{"formula": "(11-20)-oriented PbSnSTe surface", "sg": "No. 160", "case": "6.5 Å thick film", "xc": "PBEsol", "calculated lowest direct band-gap energy E_dir [eV]": 0.514}
{"formula": "(11-20)-oriented ordered Cd0.5Zn0.5Te surface", "sg": "No. 160", "case": "6.6 Å thick film", "xc": "PBE0@PBE", "calculated lowest direct band-gap energy E_dir [eV]": 3.112}
{"formula": "MgZn3O4", "sg": "P3m1", "case": "(11-20) surface, 8.1 Å film", "xc": "PBE+D3(BJ)", "calculated lowest direct band-gap energy E_dir [eV]": 1.905, "lab value": "MgZn3O4 (alloy, P63mc): band gap = 3.83 eV (film, optical absorption)"}
{"formula": "tetragonal zircon BiVO4", "sg": "I41/amd", "case": "(110) surface, 10.5 Å film", "xc": "HSE06", "calculated lowest direct band-gap energy E_dir [eV]": 3.927}
{"formula": "HfO2 (hafnia)", "sg": "No. 137", "case": "(100)-oriented surface, 8.9 Å thick film", "xc": "HSE06@PBE", "calculated lowest direct band-gap energy E_dir [eV]": 4.924, "lab value": "bulk HfO2 (monoclinic, P21/c): smallest direct gap = 5.61 eV (powder, 300 K, diffuse reflectance)"}
{"formula": "GeBi2Te4", "sg": "No. 160", "case": "freestanding sheet, thickness of 2 layers", "xc": "r²SCAN+rVV10", "remark": "doubtful: the gap is so narrow that the bands may be crossed or inverted", "calculated lowest direct band-gap energy E_dir [eV]": 0.046, "lab value": "bulk GeBi2Te4 (R-3m): band gap = 0.2 eV (0 K)"}
{"formula": "(11-20)-oriented ordered In0.5Ga0.5P surface", "sg": "No. 156", "case": "4.0 Å thick film", "xc": "HSE06", "calculated lowest direct band-gap energy E_dir [eV]": 2.728, "lab value": "bulk In0.5Ga0.5P (alloy, F-43m): band gap = 1.9 eV (295 K)"}
{"formula": "2H-WSSe", "case": "freestanding sheet, thickness of 2 layers", "xc": "LDA", "calculated lowest direct band-gap energy E_dir [eV]": 1.306, "lab value": "WSSe (alloy, P63/mmc): optical gap = 1.77 eV (1 layer, micro-photoluminescence peak)"}